DFT results

Compound	Space group	System	Functional	Remark	Result	lab value
ordered Ta₀.₅Nb₀.₅W₀.₅Mo₀.₅	P4mm, tetragonal	-	PET-OMat-S (machine-learned potential)	-	lowest zone-center optical phonon frequency (negative if imaginary) 116.6 cm-1	-
Cd4SnSb	P4/mmm	-	revTPSS	-	E_f 0.1 eV per atom	-
BaMg₂Cu₂	I4/mmm, tetragonal	uniaxial strain ∥ [001]: +1.5%, transverse dimensions constant	PBEsol	-	electronic density of states near the Fermi level (within about 0.2 eV) 0.573 states/eV per atom; elastic strain energy 0.915 meV per atom; uniaxial normal stress (compression negative) 0.904 GPa	-
K₂ZnCdSTe₂	Cm, monoclinic	-	HSE06	doubtful: it includes the strain energy of another functional's geometry	mixing enthalpy with respect to C2/m K₂Cd₂STe₂ and C2/m K₂Zn₂STe₂ 5.921 meV per atom	-
Nb4Mo	I4/m	-	PBEsol+SOC	-	computed band gap Eg 0.0 eV	-
ScBiO₃	R-3, rhombohedral	-	GW (G0W0 from r²SCAN)	-	computed band gap Eg 3.3 eV	-
ordered Zr₀.₅Ti₀.₅Fe₂	F-43m, cubic	-	r²SCAN+rVV10	doubtful	E_f -0.2 eV per atom	-
Zn₇S₃Te₄	Imm2, orthorhombic	-	r2SCAN	-	mean atomic volume 24 Å3/atom	-
ordered MoS₀.₇₅Se₀.₂₅Te	P3m1, trigonal	under biaxial strain of +0.8% in the (0001) plane	rVV10	-	lowest zone-center optical phonon frequency (negative if imaginary) 14.93 cm-1	-
Ga₃BNSb₃	Amm2, orthorhombic	-	PBEsol	without LO-TO splitting	top zone-centre optical mode 612 cm-1	-
Y₂O₂Te	I4/mmm, tetragonal	under an applied pressure of 2.5 GPa	DD-RSH-CAM	-	computed minimum direct energy gap 3.346 eV	-
Pb₂SnSSe₂	P-3m1, trigonal	under biaxial strain of -2% in the (10-10) plane	PET-MAD-S 1.6 (machine-learned potential)	without LO-TO splitting	top zone-centre optical mode 200 cm-1	-
Hf₂Ru	P4/mmm, tetragonal	-	PBEsol	-	resistivity ρ at 300 K 26 μΩ·cm	-
CeSnO4	P4/mmm	-4.5% biaxial strain in the (001) plane, other dimensions held	rev-vdW-DF2	-	elastic strain energy 75.63 meV per atom; avg. in-plane stress (+ = tension) -23.39 GPa	-
BeAg₂Br₄	I-42m, tetragonal	-	HSE06	-	mean atomic volume 31 Å3/atom	-
ordered Al₀.₅Ga₀.₅Te	P4/mmm, tetragonal	-	AM05	-	electronic density of states near the Fermi level (within about 0.4 eV) 0.359 states/eV per atom; maximum zone-centre phonon frequency ω_max of the modelled cell 166.3 cm-1	-
rock-salt RbCl	Fm-3m	-	BLYP	-	mean atomic volume 40 Å3/atom	volume = 35.60 Å³/atom (diffraction)
Ba₂CaAl	P4/mmm, tetragonal	-	PBEsol+SOC	doubtful: it includes the strain energy of another functional's geometry	E_f 0.0 eV per atom	-
CuZnCl₃	Cmc2₁, orthorhombic	-	HSE06+D3(BJ)	-	computed minimum direct energy gap 3.245 eV; hole effective mass (harmonic mean over directions) 3.458 m_e	-
Ta2Nb7	C2/m	-	PET-MAD-S 1.6 (machine-learned potential)	-	G_VRH 16.87 GPa; modulus of elasticity (Hill average) 48.16 GPa; Poisson's ratio (Hill) 0.427; aggregate compressional wave velocity VP 3.606 km s⁻¹; transverse sound velocity vt of the polycrystalline aggregate 1.283 km s⁻¹; θD from elastic constants 164.9 K	-
TaNiSb	P63/mmc	-	PBEsol	-	bulk modulus K 184 GPa	-
ilmenite LiNbO₃	-	shear strain of +3% between the [1-100] and [11-20] directions	SCAN	-	computed band gap Eg 4.3 eV	LiNbO3 (R3c): optical gap = 3.72 eV (single crystal, undoped)
HfTiSn2C4	P3m1	-	PBEsol	-	E_f 0.3 eV per atom	-
InGeTe3	P-31m	-	BEEF-vdW	-	E_f -0.2 eV per atom	-
ScIrPdIn	I-4m2	-	PBEsol	-	E_f -0.7 eV per atom	-
CsLi₂ScBr₆	R-3, rhombohedral	-	PET-MAD-S 1.6 (machine-learned potential)	-	G_VRH 7.09 GPa; modulus of elasticity (Hill average) 18.18 GPa; stiffness matrix element C11 30.32 GPa; stiffness matrix element C12 8.44 GPa; stiffness matrix element C13 6.68 GPa; stiffness matrix element C33 22.52 GPa	-
InGa₂Sb₃	Cmc2₁, orthorhombic	-	PBEsol	-	lowest zone-center optical phonon frequency (negative if imaginary) 28.78 cm-1; directionally averaged lattice thermal conductivity κL at 300 K 9.963 W/m·K; lattice thermal conductivity (κxx + κyy + κzz)/3 at 300 K with one isotope per element 10.04 W/m·K	-
Zr₂PdNiCu₂In₂	P-4m2, tetragonal	-	AM05	-	mean atomic volume 16 Å3/atom	-
Zr₃Hf₂AlC₂	P3m1, trigonal	-	HSE03+SOC	-	electronic density of states near the Fermi level (within about 0.2 eV) 0.331 states/eV per atom	-
ordered W₀.₅Mo₀.₅Ru	Pmmm, orthorhombic	at the lattice parameters of WMoPt₂	PBEsol	-	electronic density of states near the Fermi level (within about 0.2 eV) 1.218 states/eV per atom; average vF 4.334 10⁵ m/s	-
Li₄AgCl₅	R3m, rhombohedral	+2% [1-100] uniaxial strain	PET-MAD-S 1.6 (machine-learned potential)	-	mean atomic volume 22 Å3/atom	-
Li₅PS	P4/mmm, tetragonal	+0.8% [001] uniaxial strain	vdW-DF-cx	-	elastic strain energy 0.129 meV per atom; uniaxial normal stress (compression negative) 0.467 GPa	-